First-principles data

| Compound | Space group | System | Method | Remark | Result | measured |
|---|---|---|---|---|---|---|
| Ta3Fe2IrC | Fd-3m | - | PBE | - | atomic volume 13.5 Å3/atom | - |
| SiO2 | Ima2 | +0.5% biaxial strain in the (001) plane | r²SCAN | doubtful | direction-averaged hole mass m_h (harmonic mean) 3.711 m_e | - |
| normal spinel Mg2SnO4 | - | - | PBE | - | G_VRH 66.91 GPa; modulus of elasticity (Hill average) 173.1 GPa; second-order elastic constant C11 192.6 GPa; second-order elastic constant C12 113.5 GPa; second-order elastic constant C44 95.14 GPa | - |
| WMoSe4 | - | 2D form | PBE | - | calculated band-gap energy 1.45 eV | - |
| W6Ag | Fmmm | under biaxial strain of -1.6% in the (100) plane | GFN1-xTB (tight binding) | - | strain-induced change in total energy 6.687 meV per atom; average in-plane stress (tensile positive) -4.009 GPa | - |
| ZnAl2O4 spinel | Fd-3m | - | MACE-MPA-0 (machine-learned potential) | - | heat of formation -2.78 eV/atom | formation enthalpy -493.6 kcal/mol (gahnite, 298 K) |
| Ba3ZrTi2O9 | Amm2 | - | PBEsol | - | atomic volume 13.5 Å3/atom | - |
| MnTe | Fm-3m | - | PBEsol | not the ground state; without LO-TO splitting | ω_max(Γ) 168 cm-1 | MnTe (F-43m): highest zone-centre phonon 190 cm⁻¹ (film, 17 K, Raman scattering) |
| HgZnS2 | Cm | ε_[010] = +1.5%, uniaxial | PBEsol | - | atomic volume 22.3 Å3/atom | - |
| NbWMo2S8 | P3m1 | under uniaxial strain of +1.5% in the [1-100] direction, other dimensions fixed | PBE+D3(BJ) | - | mean NN distance 2.419 Å; minimum first-shell distance around Nb 2.444 Å; longest Nb–X distance (X = first-shell neighbor) 2.452 Å | - |
| GaSc2BN4 | P3m1 | - | GW (G0W0 from PBE) | - | calculated direct gap E_g,dir 3.413 eV | - |
| V2AgO4 | I4_1/amd | spins antiparallel between neighbouring (001) planes | PBE | - | magnetic moment 0.00 μB per atom | - |